First-principles data

4H-silicon carbide, +2.25% biaxial strain in the (0001) plane by HSE06@PBE → calculated band gap 3.03 eV; vs experiment: unstrained SiC (4H, P63mc): band gap 3.26 eV (indirect)
GaAlN$_2$ (P4/mmm) by DFT (r2SCAN) → calculated band gap 1.49 eV
In2BN3 (P3m1) by HSE06@PBE → calculated band gap 1.17 eV
argutite (germania), +1.6% biaxial strain in the (001) plane by PBE0 → calculated band gap 3.69 eV; vs experiment: unstrained GeO2 (rutile, P42/mnm): band gap 4.6 eV (single crystal, spectroscopic ellipsometry)
rock-salt tantalum carbide (Fm$\bar{3}$m), at 5 GPa by DFT (PBE) → calculated band gap 0.00 eV
Mg$_2$CdZnO$_4$ (P4/mmm) by HSE06@PBE → calculated band gap 1.62 eV
GeNi$_2$O$_4$ (Fd$\bar{3}$m) by revTPSS → calculated band gap 1.13 eV
Mg$_3$B$_2$O$_6$ (Pnnm) by DFT (PBEsol) → calculated band gap 5.30 eV
TiSnSe$_4$, 2D form, +4% biaxial strain in its plane by DFT (PBE) → calculated band gap 0.00 eV
Cd3ZnS4 (P3m1), +1.2% biaxial strain in the (0001) plane by HSE06@PBE → calculated band gap 2.38 eV
TaVO5 (Pm), at 3 GPa by DFT (LDA) → calculated band gap 0.76 eV
wurtzite aluminum antimonide, +1% biaxial strain in the (0001) plane by HSE06@PBE → calculated band gap 1.34 eV; vs experiment: unstrained AlSb (F-43m): band gap 1.63 eV (300 K)
ZnTeO$_4$ (F$\bar{4}$3m) by HSE06@PBE → calculated band gap 3.59 eV
half-Heusler TaFeSb by HSE03 → calculated band gap 1.42 eV; vs experiment: band gap 0.53 eV (room-temperature FTIR reflectance)
K$_3$Au$_3$Sb$_2$ (R$\bar{3}$m), on the lattice of Rb3Au3Sb2 by RPBE → calculated band gap 1.19 eV
LiCuH$_2$ (R$\bar{3}$m), started as R-3m by DFT (PBE) → calculated band gap 0.52 eV
Bi$_2$FeAlO$_6$ (R$\bar{3}$), -1% biaxial strain in the (0001) plane by hybrid DFT (HSE06) → calculated band gap 3.00 eV
wurtzite zinc sulphide, +2% biaxial strain in the (0001) plane, other dimensions held by DFT (r2SCAN) → calculated band gap 2.43 eV; vs experiment: unstrained ZnS (2H, P63mc): band gap 3.91 eV (2 K, gap at Gamma)
sinoite (disilicon dinitride oxide), -1% biaxial strain in the (001) plane by DFT (PBEsol) → calculated band gap 5.09 eV
Ge$_2$Sb$_2$S$_5$ (Cm), +1.6% uniaxial strain along [001], other dimensions held by DFT (LDA) (remark: doubtful: the cells may differ in a second way, such as a distortion that only some of them made, so their differences needn't come from the stated change) → calculated band gap 0.31 eV
HfTiSi2 (Pmc21), -1.2% uniaxial strain along [100] by LDA (VWN) → calculated band gap 0.00 eV
Ge3Si3N8 (Pm), +3% shear strain between [100] and [010] by DFT (PBEsol) → calculated band gap 3.24 eV
Fe$_2$Co$_2$N (P4/mmm), at 10 GPa by LAK → calculated band gap 0.00 eV
hafnium trisulfide (HfS$_3$) (P2$_1$/m) by PBE+D3(BJ) → calculated band gap 1.02 eV; vs experiment: band gap 2.45 eV (monoclinic P2_1/m, single crystal, UV-VIS absorption)
B$_2$NSb (P3m1), on the lattice of B2NAs by DFT (r2SCAN) → calculated band gap 0.00 eV
MgCdS$_2$ (P4/mmm) by hybrid DFT (HSE06) → calculated band gap 1.23 eV
Cd3S2Se (Cm) by PW91 → calculated band gap 0.87 eV
Ga2AlPAs2 (P3m1), -0.75% biaxial strain in the (11-20) plane by GW (G₀W₀@PBE) → calculated band gap 1.60 eV
HfTiS2Se2 (C2) by HSEsol → calculated band gap 2.04 eV
Ba$_2$PtCdC$_6$ (Fm$\bar{3}$m) by DFT (PBEsol) → calculated band gap 0.00 eV
GeSi$_4$C$_5$ (Cm), on the lattice of SnSi4C5 by HSE06@PBE → calculated band gap 2.32 eV
HfTaV$_4$N$_6$ (P3m1) by DFT (LDA) → calculated band gap 0.00 eV